monoclinic LuTaO4 (P2_1, #4) by PBE → mean atomic volume 11.8 Å^3/atom; vs observed: LuTaO4 (P2/c): volume = 11.92 Å³/atom (diffraction)
Cd3ZnSe3Te (P3m1) by PET-OMAD-S (machine-learned potential) → mean atomic volume 28.1 Å^3/atom